DFT results

* Sc2SbTe in Pmmn, orthorhombic: PET-OMAD-S (machine-learned potential) bulk modulus K 69 GPa
* MnPtGe in P6_3/mmc, hexagonal: SevenNet-l3i5 (machine-learned potential) bulk modulus K 108 GPa
* BaSrPb2S4 in P2/m, monoclinic: PET-MAD-S 1.6 (machine-learned potential) bulk modulus K 50 GPa
* La2AgGa in Fm-3m, cubic: SG4 bulk modulus K 56 GPa
* Ba3GeS4 in P4/mmm, tetragonal: PET-OMat-S (machine-learned potential) bulk modulus K 42 GPa
* Mn2C in P63/mmc: DFT-HSE06 bulk modulus K 369 GPa
* Ti6RuRh in I4/mmm: PET-OMat-S (machine-learned potential) bulk modulus K 138 GPa
* SrMoO4 (strontium molybdate) in I4_1/amd, tetragonal: DFT-PBEsol bulk modulus K 66 GPa; vs measured: SrMoO4 (I41/a): bulk modulus 73 GPa (from elastic constants compiled in Landolt-Börnstein)
* InPbIO6 in P312, trigonal: MACE-MPA-0 (machine-learned potential) bulk modulus K 72 GPa
* CaCdO2 in P4/mmm, tetragonal: DFT-r2SCAN bulk modulus K 131 GPa
* ZrTaNb6 in Amm2, orthorhombic: DFT-PBEsol bulk modulus K 168 GPa
* Ca2AlNbO6 in Fm-3m, cubic: DFT-r2SCAN bulk modulus K 192 GPa
* Cu3HgZn in C2/c, monoclinic: DFT-PBEsol bulk modulus K 134 GPa
* Fe2NiAlC in P4/mmm: DFT (LDA) bulk modulus K 258 GPa
* CsDyO2 in R-3m, rhombohedral: SevenNet-0 (machine-learned potential) bulk modulus K 78 GPa
* TaNi in Pm-3m, cubic: EAM (force field) (remark: doubtful: the cell is unstable against strain in DFT) bulk modulus K 157 GPa
* Sc3Ni2Si4 in C2/m, monoclinic: SevenNet-l3i5 (machine-learned potential) bulk modulus K 128 GPa
* Ga4Si3GeO14 in R-3m, rhombohedral: MACE-MPA-0 (machine-learned potential) bulk modulus K 219 GPa
* Zn4SSeTe2 in I-42m, tetragonal: Stillinger-Weber (force field) bulk modulus K 82 GPa
* ZrNi2Zn3 in P6/mmm, hexagonal: PET-OMat-S (machine-learned potential) bulk modulus K 133 GPa
* Pb2Bi2S7 in Imma: MACE-MPA-0 (machine-learned potential) bulk modulus K 53 GPa
* V3Co2Pt in P4/mmm, on the lattice of V3Rh2Pt: DFT-PBEsol bulk modulus K 161 GPa
* AuAgZn2 in Fm-3m, cubic: MACE-MPA-0 (machine-learned potential) bulk modulus K 103 GPa
* RbK2Cu3P2 in R-3m, rhombohedral: DFT-HSE06 bulk modulus K 27 GPa